{"formula": "tetragonal Hf5NbRu4", "sg": "P4/mmm", "case": "(101) surface, 12.6 Å film", "xc": "r2SCAN+rVV10", "work function [eV]": 3.89}
{"formula": "trigonal W3MoSi2C6", "sg": "P3m1", "case": "neutral V_W defect (site 2 of 3), 48-atom cell, from the pure elements", "xc": "r²SCAN", "defect formation energy [eV]": 2.06}
{"formula": "tetragonal Ba2SrInO", "sg": "P4/mmm", "case": "Zr_Ba defect, 1 in 12", "xc": "AM05", "density of states within about 0.4 eV of the Fermi level [states/eV per atom]": 0.605}
{"formula": "tetragonal Cu5Al11", "sg": "P4mm", "xc": "PET-MAD-S 1.6 (machine-learned potential)", "energy of formation [eV per atom]": -0.09}
{"formula": "tetragonal SrRuFeGe2", "sg": "I-4m2", "xc": "PBEsol", "elastic constant C13 [GPa]": 69.17, "elastic constant C33 [GPa]": 109.6, "elastic constant C44 [GPa]": 63.26, "largest spin moment on one atom [μB]": 1.721, "Poisson's ratio (Hill average)": 0.269}
{"formula": "CrPO5", "sg": "P4/n", "xc": "optPBE-vdW", "largest spin moment on one atom [μB]": 1.003}
{"formula": "orthorhombic WPt5", "sg": "Cmmm", "xc": "r2SCAN+SOC", "density of states within about 0.4 eV of the Fermi level [states/eV per atom]": 0.809}
{"formula": "rhombohedral RbBrCl2", "sg": "R-3m", "xc": "PBE0", "calculated widest gap near the Fermi level [eV]": 4.390, "calculated gap between filled and empty levels [eV]": 4.390}
{"formula": "cubic Hf4Ir4Co4Zn3In", "sg": "P-43m", "xc": "PET-OMat-S (machine-learned potential)", "transverse speed of sound in a polycrystal [km/s]": 2.191, "elastic Debye temperature [K]": 295.7}
{"formula": "monoclinic NbWS2Se2", "sg": "C2/m", "case": "two-dimensional structure, 2 layers", "xc": "optB88-vdW", "density of states within about 0.2 eV of the Fermi level [states/eV per atom]": 0.537}
{"formula": "orthorhombic Ca2Ag", "sg": "Pnma", "case": "(110) surface, 3.5 Å film", "xc": "r2SCAN+SOC", "work function [eV]": 2.70}
{"formula": "monoclinic ordered HfS1.5Se0.5", "sg": "Pm", "case": "two-dimensional structure, 3 layers", "xc": "optB88-vdW", "mean electron mass [electron masses]": 0.43}
{"formula": "wurtzite manganese telluride", "sg": "P63mc", "case": "(11-20) surface, 4.4 Å film", "observed": "MnTe (P63mc): ionisation energy = 5 eV (film, UPS work function plus XPS valence-band maximum)", "xc": "LDA", "remark": "not the ground state", "ionization potential [eV]": 4.82}
{"formula": "rhombohedral Ba7Al10", "sg": "R-3m", "case": "neutral V_Ba defect (13-fold site), 34-atom cell", "xc": "SG4", "density of states within about 0.4 eV of the Fermi level [states/eV per atom]": 0.537}
{"formula": "orthorhombic In2GaBP4", "sg": "Pmm2", "xc": "r²SCAN", "transverse speed of sound in a polycrystal [km/s]": 3.337, "elastic Debye temperature [K]": 404.3}
{"formula": "hexagonal Hf2GaN", "sg": "P63/mmc", "xc": "PBEsol", "energy of formation [eV per atom]": -1.23}
{"formula": "monoclinic HfTiPt2S8", "sg": "P2/m", "xc": "HSE06+D3", "volume [Å³ per atom]": 20.2}
{"formula": "rhombohedral CaAuBi", "sg": "R-3m", "case": "neutral V_Bi defect, 24-atom cell", "xc": "PBEsol", "density of states within about 0.4 eV of the Fermi level [states/eV per atom]": 0.217}
{"formula": "BaMn2C2", "sg": "I4/mmm", "case": "(100) surface, 8.9 Å film", "xc": "optPBE-vdW", "remark": "doubtful: it includes the strain energy of another functional's geometry", "surface energy [J/m²]": 1.69}
{"formula": "PtBi2", "sg": "P-3m1", "case": "neutral Pt interstitial, 27-atom cell", "xc": "PBEsol", "density of states within about 0.4 eV of the Fermi level [states/eV per atom]": 0.539}
{"formula": "tetragonal YHf2Rh3", "sg": "P4/mmm", "case": "neutral V_Rh defect (13-fold site), 24-atom cell, from the pure elements", "xc": "PET-MAD-S 1.6 (machine-learned potential)", "defect formation energy [eV]": 2.80}
{"formula": "Ti4AlSiN2", "sg": "P-6m2", "case": "(11-20) surface, 7.4 Å film", "xc": "LDA", "remark": "doubtful: it includes the strain energy of another functional's geometry", "surface energy [J/m²]": 2.57}
{"formula": "rhombohedral ordered Cs0.8K0.2H", "sg": "R-3m", "case": "(11-20) surface, 4.3 Å film", "xc": "GAM", "electron affinity [eV]": 0.98}
{"formula": "FeZn2", "sg": "Cmcm", "case": "(001) surface, 12.6 Å film", "xc": "PBEsol", "mean distance to the nearest neighbour [Å]": 2.508, "distance between the film's outermost nuclei [Å]": 10.97, "shortest distance between two atoms [Å]": 2.375}
{"formula": "tetragonal LaRhSiN", "sg": "P4/nmm", "case": "neutral V_La defect, 32-atom cell", "xc": "PBEsol", "density of states within about 0.4 eV of the Fermi level [states/eV per atom]": 0.343}
{"formula": "orthorhombic Ga3AlP2Sb2", "sg": "Amm2", "xc": "r²SCAN", "lattice constant a [Å]": 4.099, "lattice constant b [Å]": 8.189, "lattice constant c [Å]": 11.63}
{"formula": "RuZn6", "sg": "Fm-3m", "xc": "HSE06", "calculated band gap [eV]": 0.00}
{"formula": "Sr2Au4AgSn3", "sg": "P-4m2", "case": "neutral Au vacancy (site 2 of 3), 30-atom cell", "xc": "OFR2", "density of states within about 0.4 eV of the Fermi level [states/eV per atom]": 0.414}
{"formula": "trigonal diplatinum silicide", "sg": "P31m", "case": "Rh_Pt defect (11-fold site), 1 in 18", "xc": "HSE06", "density of states within about 0.4 eV of the Fermi level [states/eV per atom]": 0.195}
{"formula": "ilmenite-type CoMnO3", "xc": "HSE06", "calculated widest gap near the Fermi level [eV]": 2.212, "calculated gap between filled and empty levels [eV]": 2.212, "largest spin moment on one atom [μB]": 2.715}
{"formula": "monoclinic MgZn5O6", "sg": "C2/m", "case": "(100) surface, 12.8 Å film", "xc": "PBEsol", "calculated smallest direct gap [eV]": 1.017}
{"formula": "tetragonal Mg2VNi9", "sg": "P4/mmm", "case": "Ti_V defect, 1 in 4", "xc": "r²SCAN", "remark": "doubtful: the average over energy may be far from the value at the Fermi level itself, and can even change the other way", "density of states within about 0.4 eV of the Fermi level [states/eV per atom]": 0.666, "spin polarisation near the Fermi level [%]": -52.11}